{"compound": "ceria (CeO2)", "space_group": "Fm-3m", "system": "La substituting for Ce, 25% La", "method": "PBEsol", "lattice constant a [Å]": 5.461, "mean distance from the doped site to its 8 nearest neighbours [Å]": 2.428, "change in volume per atom [%]": 3.577}
{"compound": "FeCoO₄", "space_group": "P2/m", "method": "PBE+D3(BJ)", "density of states within about 0.2 eV of the Fermi level [states/eV per atom]": 0.618, "spin polarisation near the Fermi level [%]": -83.05, "largest spin moment on one atom [μB]": 2.033}
{"compound": "ordered Ge₀.₂₅Si₀.₇₅O₂", "space_group": "Cmmm", "system": "neutral O vacancy (site 1 of 3), 24-atom supercell, referenced to the pure elements", "method": "SevenNet-l3i5 (machine-learned potential)", "formation energy [eV]": 4.4}
{"compound": "(0 1 0)-oriented TiCoNi₂Al₂ surface", "space_group": "Amm2", "system": "t_film = 4.1 Å", "method": "EAM (force field)", "surface energy [J/m²]": 1.3}
{"compound": "Al3NPAs", "space_group": "P3m1", "system": "(11-20) surface, 5.5 Å film", "method": "PBEsol", "ionization potential [eV]": 5.2}
{"compound": "GaAlAsSb", "space_group": "R3m", "system": "Se substituting for As, under +2% of biaxial strain in the (0001) plane (on the ordered crystal's own axes), 1 in 7", "method": "PBE", "substitution energy [eV]": 0.3}
{"compound": "InGaZnO₄", "space_group": "R3m", "system": "neutral O vacancy (next to 3 Ga), supercell of 28 atoms", "experimental value": "undoped InGaZnO4 (R-3m): band gap = 3.27 eV (powder, optical gap)", "method": "HSE06@PBE", "theoretical widest gap near the Fermi level [eV]": 1.952, "theoretical gap between filled and empty levels [eV]": 1.952}
{"compound": "ordered Si₀.₅Ge₀.₅", "space_group": "P3m1", "system": "P on the Si site (site 4 of 4), 1 out of 16", "method": "PBEsol", "remark": "doubtful", "net spin moment of the cell [μB]": 0.494, "largest spin moment on one atom [μB]": 0.020}
{"compound": "MnSnO3", "space_group": "R3c", "method": "r²SCAN", "largest spin moment on one atom [μB]": 4.056}
{"compound": "(1 0 0)-oriented Ge₂Si surface", "space_group": "I4̄m2", "system": "4.0 Å thick hydrogen-passivated film", "method": "vdW-DF2", "theoretical band gap [eV]": 2.0}
{"compound": "BiSbSe2I2", "space_group": "Pmn21", "method": "HSE06@PBE", "theoretical widest gap near the Fermi level [eV]": 2.006, "theoretical gap between filled and empty levels [eV]": 2.006}
{"compound": "ordered Ta₀.₅Nb₀.₅N", "space_group": "P6̄m2", "method": "LDA", "volume [Å³ per atom]": 11}
{"compound": "wurtzite CdSe", "space_group": "P63mc", "system": "(11-20) surface, 6.4 Å film", "method": "revTPSS", "remark": "doubtful: it includes the strain energy of another functional's geometry", "surface energy [J/m²]": 0.3}
{"compound": "MoGeC2", "space_group": "P3m1", "method": "r²SCAN", "density of states within about 0.2 eV of the Fermi level [states/eV per atom]": 0.412}
{"compound": "Ta₆SnPb", "space_group": "Pm3̄", "method": "r2SCAN+rVV10", "volume [Å³ per atom]": 19}
{"compound": "TlGa₃Ge₄Te₄", "space_group": "Cm", "system": "two-dimensional structure, 2-layer slab", "method": "PET-OMat-S+D3(BJ) (machine-learned potential)", "cleavage energy [J/m²]": 0.3}
{"compound": "(1 1 0)-oriented zinc blende AlN surface", "system": "t_film = 6.2 Å", "experimental value": "AlN (P63mc): ionisation energy = 9.5 eV (air-exposed epitaxial film, unchanged after sputter and anneal, synchrotron ARUPS)", "method": "HSE06@PBE", "ionization potential [eV]": 6.7}
{"compound": "In4Se3S", "system": "Cd substituting for In (site 4 of 4) in a sheet, 6.25% Cd", "method": "r²SCAN", "net spin moment of the cell [μB]": 1, "largest spin moment on one atom [μB]": 0.139}
{"compound": "LiYAgP₂", "space_group": "P2/m", "system": "neutral Y-on-Li antisite defect, supercell of 30 atoms", "method": "vdW-DF-cx", "density of states within about 0.4 eV of the Fermi level [states/eV per atom]": 0.344}
{"compound": "(112̄0)-oriented In₂S₃ surface", "space_group": "R3̄", "system": "t_film = 12.9 Å", "method": "LDA", "electron affinity [eV]": 5.7}
{"compound": "SnGe2", "space_group": "C2/m", "system": "(100) surface, 12.6 Å film, hydrogen-capped", "method": "PBE+D3(BJ)", "theoretical band gap [eV]": 0.3}
{"compound": "MnP", "system": "thin (100)-oriented layer, approximately 8 Å thick, with As on the outermost P sites", "method": "PBE", "theoretical band gap [eV]": 0.0}
{"compound": "ScVMnCo", "space_group": "P4mm", "method": "PBE", "remark": "doubtful: it includes the strain energy of another functional's geometry", "formation energy [eV per atom]": -0.2}
{"compound": "(1 1 0)-oriented half-Heusler LuPtBi surface", "system": "t_film = 6.9 Å", "method": "LDA", "surface energy [J/m²]": 1.3}